Measurements on InBr (Cmcm) find an electronic permittivity of 6.5. We ran r2SCANh on InBr [Cmcm] and found that its electronic dielectric constant is 6.41. When K2NiF4-type Ba2ZrS4 is calculated with hybrid DFT (HSE06), the formation enthalpy is -2.13 eV atom⁻¹. When rhombohedral cesium germanium chloride (structure relaxed with r2SCAN+rVV10) is calculated with B3LYP (remark: it relaxed far from the starting structure), the calculated energy gap is 2.96 eV. In the lab, SrSO4 (Pnma) shows a formation enthalpy of -1444.7 kJ/mol, or -2.4956 eV/atom (298 K). We ran BEEF-vdW on celestine (strontium sulfate) and found that its formation enthalpy is -2.23 eV atom⁻¹. We ran DFT (PBE) on β-MnS [F-43m] (remark: in its own antiferromagnetic order) and found that its net spin moment is 0.00 μB per atom. When ZnTe (F-43m) is measured, the volume is 28.22 Å³/atom (diffraction). We ran r2SCAN0 on ZnTe [F-43m] and found that its V/N is 28.5 Å^3/atom. Experiment gives LuH2 (Fm-3m) a Debye temperature of 361 K. When cubic lutetium dihydride is calculated with DFT (r2SCAN), the longitudinal sound speed cl is 4.45 km s⁻¹, the vT is 2.67 km s⁻¹ and the Debye characteristic temperature is 400 K. Experimentally, LiCl (Fm-3m) has an electronic permittivity of 2.78. When rock-salt lithium chloride [Fm-3m] (single point on the r2SCAN geometry) is calculated with r2SCAN with independent particles and r2SCAN's gap, the electronic dielectric constant is 3.02. Measurements on Ti2InC (P63/mmc) find a bulk modulus of 148 GPa (MAX phase). When Ti2InC MAX phase is calculated with DFT (PBE), the compression modulus is 127 GPa. Measurements on Ho (P63/mmc) find a volume of 31.12 Å³/atom (diffraction). When hcp holmium is calculated with PBEsol, at 300 K with vibrations, on the crystal relaxed again in that, the V/N is 29.8 Å^3/atom. When Re2O7 (P212121) is measured, a = 5.448, b = 12.508, c = 15.196 Å (diffraction, on the paper's own axes). We ran r2SCAN+D3 on Re2O7 [P212121] (remark: D3 may have made this false) and found that its unit-cell edge length a is 5.426 Å, its cell parameter along the b axis is 12.418 Å and its length of lattice vector c is 15.111 Å. As measured, TbVO4 (I41/amd) has a C11 of 240 GPa and a C12 of 55 GPa. We ran DFT (LDA) on zircon-type terbium vanadate and found that its effective isotropic shear modulus μ is 53.1 GPa, its isotropic modulus of elasticity E is 143 GPa, its isotropic Poisson's ratio is 0.346, its stiffness matrix element C11 is 282 GPa, its stiffness matrix element C12 is 57.0 GPa and its stiffness matrix element C13 is 95.2 GPa. Experimentally, InP (F-43m) has a refractive index of 3.29 (at 1000 nm). When zinc-blende indium phosphide is calculated with DFT (r2SCAN) (remark: of the electrons alone, at long wavelengths), the n is 3.12 and the birefringence Δn is 0.000. In experiments on NaVO3 (C2/c), the formation enthalpy is -1145.8 kJ/mol, or -2.3751 eV/atom (298 K). When α-sodium metavanadate is calculated with r2SCAN+D3, the formation enthalpy is -2.50 eV atom⁻¹. When CrOCl (Pmmn) is measured, the bulk modulus is 29 GPa (orthorhombic FeOCl-type layered ambient phase, single crystal, single-crystal x-ray diffraction in diamond anvil cell). When chromium(III) oxychloride [Pmmn] is calculated with r2SCAN+U+rVV10, the compression modulus is 50 GPa. Experimentally, GdRh (phase not stated) has a saturation moment per atom of 3.3 μB (4.2 K). When CsCl-type GdRh is calculated with BEEF-vdW, the net spin moment is 3.50 μB per atom. In the lab, CaS (Fm-3m) shows a zone-centre TO phonon of 229 cm⁻¹. When B1 calcium sulfide is calculated with optB88-vdW, the zone-centre transverse optical phonon frequency is 229 cm^-1. When LiF (Fm-3m) is measured, the shear modulus is 45.8 GPa (single crystal, geometric mean [C44(C11-C12)/2]^1/2 from single-crystal stiffnesses), the Young's modulus is 110 GPa, the Poisson's ratio is 0.216 (NaCl structure, polycrystal, 298 K, Voigt-Reuss-Hill average of single-crystal constants, from single-crystal elastic constants), the C11 is 111.2 GPa (single crystal, 300 K) and the C12 is 42 GPa (rock-salt, single crystal, 293 K). When griceite (lithium fluoride) is calculated with HSE06+D3, the effective isotropic shear modulus μ is 62.9 GPa, the isotropic modulus of elasticity E is 151 GPa, the isotropic Poisson's ratio is 0.199, the stiffness matrix element C11 is 153 GPa, the stiffness matrix element C12 is 48.8 GPa and the stiffness matrix element C13 is 48.8 GPa. We ran revPBE+D3 on K3GdF6 [P21/c] (remark: without LO-TO splitting) and found that its top zone-centre optical mode is 439 cm^-1. We ran BEEF-vdW on NaCl-type strontium selenide and found that its effective isotropic shear modulus μ is 26.7 GPa, its isotropic modulus of elasticity E is 65.2 GPa, its isotropic Poisson's ratio is 0.221, its stiffness matrix element C11 is 88.4 GPa, its stiffness matrix element C12 is 14.3 GPa and its stiffness matrix element C13 is 14.3 GPa. When double perovskite barium magnesium tungstate [Fm-3m] is calculated with r2SCANh (remark: the highest polar mode's), the zone-centre transverse optical phonon frequency is 598 cm^-1. Measurements on Cu2MgSiS4 (Pmn21) find a band gap of 3.2 eV (orthorhombic). We ran PBE0 on wurtzite-stannite Cu2MgSiS4 (single point on the r2SCAN geometry) and found that its calculated minimum vertical gap between the valence and conduction bands is 3.77 eV. Experiment gives KEuPSe4 (P21/m) a = 6.847, b = 6.952, c = 9.044 Å (crystal structure refinement, on the paper's own axes). We ran DFT (LDA) on KEuPSe4 [P21/m] and found that its unit-cell edge length a is 6.567 Å, its cell parameter along the b axis is 6.715 Å, its length of lattice vector c is 8.793 Å and its lattice angle β is 108.11 degrees. In the lab, PtAs2 (Pa-3) shows a Debye temperature of 325 K (approximate). When PtAs2 [Pa-3] is calculated with B3LYP, the Debye characteristic temperature is 374 K. Measurements on CrN (Fm-3m) find an ordered moment of 2.4 μB (for Cr, in the orthorhombic phase below the Néel point, by neutron diffraction). When cubic chromium nitride is calculated with revPBE+D3, the m_spin(Cr) is 2.02 μ_B. When Sr2YbNbO6 [P21/c] is calculated with PBE+D3, the m_spin(Yb) is 0.84 μ_B. Experimentally, TiC (Fm-3m) has a volume of 10.13 Å³/atom (diffraction). We ran PET-MAD (a learned potential that was trained on r2SCAN), at its own relaxed structure and not DFT's on rock-salt titanium carbide [Fm-3m] and found that its V/N is 10.2 Å^3/atom. When OsAs2 (Pnnm) is measured, the optical gap is 0.9 eV (300 K, direct). When marcasite-type OsAs2 (single point on the r2SCAN geometry) is calculated with hybrid DFT (HSE06), the calculated energy gap is 1.28 eV. As measured, BiSCl (Pnma) has a volume of 25.33 Å³/atom (diffraction). When demicheleite-(Cl) (bismuth sulfochloride) [Pnma] is calculated with optB86b-vdW, the V/N is 25.7 Å^3/atom. When L12 scandium trialuminide [Pm-3m] is calculated with PET-OMATPES (a learned potential that was trained on r2SCAN), at its own relaxed structure and not DFT's, the V/N is 17.1 Å^3/atom. Measurements on CsGeBr3 (R3m) find a = 7.899, c = 9.998 Å (powder X-ray diffraction). When rhombohedral perovskite cesium germanium bromide is calculated with DFT (PBE), the unit-cell edge length a is 8.029 Å and the length of lattice vector c is 10.273 Å. When samarium aluminate [Pnma] is calculated with HSEsol, the stiffness matrix element C33 is 419 GPa, the stiffness matrix element C44 is 155 GPa and the stiffness matrix element C66 is 157 GPa.